r²SCAN+D3(BJ) gives orthorhombic C10H6As4O4 (Fmmm) an average volume per atom of 14.6 Å³ per atom.
r²SCAN predicts that rutile PbO2 ((001)-plane biaxial strain: +1%) has an average volume per atom of 14.3 Å³ per atom. Experimentally, unstrained PbO2 (P42/mnm) has a volume of 13.88 Å³/atom (diffraction).
HSE gives cubic Ag3SO4F (P-43m) ((001)-plane biaxial strain: -3.6%) a crystallographic density Dx of 5.749 g/cm^3, an avg. NN distance rNN of 1.895 angstrom, a shortest F–X distance (X in the first shell) of 2.432 angstrom, a longest F bond length in the first coordination shell of 2.889 angstrom and a relative change in the (001) interplanar spacing of 6.129 %.
mBJ gives monoclinic Si8H19AlCl2N2 (P21) a calculated direct gap Eg,dir of 4.968 eV.
GGA-PBEsol predicts that orthorhombic KLaTi2O6 (Amm2) (initial space group Amm2) has a lattice parameter a of 7.804 angstrom, a b-axis length of 5.497 angstrom, a c of 5.497 angstrom, a crystallographic density Dx of 5.207 g/cm^3, an avg. NN distance rNN of 2.086 angstrom and a minimum nearest-neighbour distance for Ti of 1.903 angstrom.
GFN1-xTB (tight binding) predicts that tetragonal Ag9Cu (P4/m) ((100)-plane biaxial strain: -3%) has an average volume per atom of 18.2 Å³ per atom.
r²SCAN predicts that HfZrTi2C2N2 (C2/m) has a lattice parameter a of 20.66 angstrom, a b-axis length of 3.163 angstrom, a c of 5.474 angstrom, a crystallographic density Dx of 7.783 g/cm^3, an avg. NN distance rNN of 2.182 angstrom and a conventional unit-cell parameter β of 95.05 °.
MACE-MPA-0 (machine-learned potential) predicts that tetragonal Ag2HgSiO4 (I-4) has a C11 of 101.9 GPa, a C12 of 113.5 GPa, a C13 of 58.49 GPa, a C33 of 98.69 GPa and a C44 of -7.51 GPa.
GGA-PBEsol predicts that orthorhombic Li3AgI4 (Amm2) has a hole conductivity effective mass (directional harmonic mean) of 0.770 m_e, an arithmetic mean of the Voigt and Reuss shear moduli of 5.03 GPa, an E_VRH of 13.85 GPa, a Poisson's ratio (Hill) of 0.376 and a longitudinal sound speed in the polycrystalline material of 2.485 km s⁻¹.
WC gives trigonal MgGeZnSe3 (P3m1) a formation energy per atom of -0.62 eV/atom.
GGA-PBEsol gives orthorhombic RuCo2GeSi2 (Amm2) a formation energy per atom of -0.39 eV/atom.
SevenNet-0 (machine-learned potential) gives monoclinic Sr2ZrTiO6 (P21/c) an arithmetic mean of the Voigt and Reuss shear moduli of 81.87 GPa, an E_VRH of 209.3 GPa, a Poisson's ratio (Hill) of 0.279, a longitudinal sound speed in the polycrystalline material of 7.215 km s⁻¹, a speed of sound (shear waves, polycrystal) of 3.997 km s⁻¹ and a ΘD (elastic) of 559.6 K.